First-principles data

BaAgBi (space group P63/mmc) | DFT (PBEsol) | elastic constant C44: 23.45 GPa | isotropic Poisson ratio (VRH): 0.241 | longitudinal wave velocity of the polycrystalline aggregate: 3.041 km/s | isotropic aggregate V_S: 1.776 km/s | Debye temperature from elastic constants: 184.9 K; vs measured: Debye temperature 173 K (single crystal, calorimetric, low-temperature Cp/T fit with T^3 and T^5 terms)
tetragonal ordered Pt2CuIn0.5Ga0.5 (space group P4/mmm) | PET-MAD-S 1.6 (machine-learned potential) | elastic constant C44: 71.34 GPa | isotropic Poisson ratio (VRH): 0.346 | longitudinal wave velocity of the polycrystalline aggregate: 4.031 km/s | isotropic aggregate V_S: 1.957 km/s | Debye temperature from elastic constants: 267.2 K